First-principles data

Within vdW-DF, Y2NP (P4/nmm) (at 2 GPa) is found to have a calculated band gap of 0.0 eV.

La2TiZnAs2O2 (P-4m2) was studied in PBEsol+U, where its calculated band gap equals 0.0 eV.

HfCr2AlC2 (P63/mmc) was studied in DFT (PBEsol), where its calculated band gap equals 0.0 eV.

Within BLYP, AgCu4NiSn2 (Pm) (+2% biaxial strain in the (010) plane) is found to have a calculated band gap of 0.0 eV.

Ge4Ni3PtRh4 (P-43m) (at a pressure of 6 GPa) was studied in r2SCAN+SOC, where its calculated band gap equals 0.0 eV.

K2CdGeSe4 (I-4) was studied in LAK, where its calculated band gap equals 2.3 eV.

CTe2 (P4_2/mnm) was studied in r2SCAN+D3(BJ), where its calculated band gap equals 0.9 eV.

Within evGW0@r2SCAN, MoO6Sr3 (C2/m) (uniaxial [010] strain of -0.75%) is found to have a calculated band gap of 4.2 eV.

MgNi2O4 (I4_1/a) (non-spin-polarized) was studied in HSEsol, where its calculated band gap equals 0.0 eV.

B3Ir2 (P6_3/mmc) (using the Co2B3 cell parameters) was studied in DFT-LDA, where its calculated band gap equals 0.0 eV.

Within HSE06 hybrid DFT, Co2PdSe4 (P-1) (C2/m site ordering) is found to have a calculated band gap of 0.0 eV.

CdLi2STe (P3m1) (+3% isotropic strain within the (0001) plane) was studied in r2SCAN+SOC, where its calculated band gap equals 1.9 eV.

Within HSE06 hybrid DFT, BBaNPd (P4/nmm) is found to have a calculated band gap of 0.0 eV.

Within vdW-DF3-opt1, CCdN2 (R-3m) ((0001) biaxial strain, ε_∥ = -2.4%, ε_⊥ = 0) is found to have a calculated band gap of 2.2 eV.

Hf2SSe3 (Pm) was studied in HSE06 hybrid DFT, where its calculated band gap equals 1.2 eV. When Hf2SSe3 (alloy, P-3m1) is measured, the band gap is 1.35 eV (300 K, optical absorption edge).

Within PBEsol+DMFT, AuMnRh (P4/nmm) is found to have a calculated band gap of 0.0 eV.

Within r2SCANh, MgPb3Se4 (R-3m) (uniaxial [1-100] strain of +1.5%) is found to have a calculated band gap of 1.0 eV.

Within HISS, OTe5Y4 (C2/m) (remark: doubtful: it relaxed to a cell whose proportions differ from the given one's by over 8%) is found to have a calculated band gap of 1.1 eV.

BiF6V (R-3) was studied in HSE06 hybrid DFT, where its calculated band gap equals 3.4 eV.

Mo2S8Ti (C2/m) was studied in HSE06 hybrid DFT, where its calculated band gap equals 0.0 eV.

Within DFT (PBEsol), Au2FeIn (Pmmm) (uniaxial [100] strain of +1.5%) is found to have a calculated band gap of 0.0 eV.

low cristobalite (O2Si) was studied in HSE06@PBE, where its calculated band gap equals 7.4 eV. Experiment gives O2Si (α-quartz, P3121) a band gap of 8.9 eV.

Within HSE06 hybrid DFT, C12H4I4Se2S4 (P-1) (at a pressure of 8 GPa) is found to have a calculated band gap of 0.2 eV.

Within r2SCAN+rVV10, Hf2NbSe2Te4 (P3m1) is found to have a calculated band gap of 0.0 eV.

Rb4SSe4Te (Cm) (+1.6% isotropic strain within the (100) plane) was studied in r2SCAN meta-GGA, where its calculated band gap equals 1.1 eV.

Within HSE06 hybrid DFT, GaB3N2Sb2 (Pm) is found to have a calculated band gap of 0.0 eV.

Within DFT (PBEsol), Cu4HgZn3Zr8 (Immm) is found to have a calculated band gap of 0.0 eV.

Within HSE06 hybrid DFT, Zn8SeTe7 (Pmm2) (+1.2% shear strain between [100] and [001]) is found to have a calculated band gap of 2.0 eV.

Within HISS+SOC, Pt5SbSc (P4/mmm) (uniaxial [100] strain of +3.6%) is found to have a calculated band gap of 0.0 eV.

Within HSEsol, pyrite-type P2Pt (Pa-3) is found to have a calculated band gap of 1.7 eV.

CdSe7Zn6 (R3m) ((0001) biaxial strain, ε_∥ = +1.5%, ε_⊥ = 0) was studied in HSE06 hybrid DFT, where its calculated band gap equals 1.9 eV.

Within DFT (PBEsol), CoCr8 (I4/mmm) (ε = +2.4% along [100], all other strain components zero) is found to have a calculated band gap of 0.0 eV.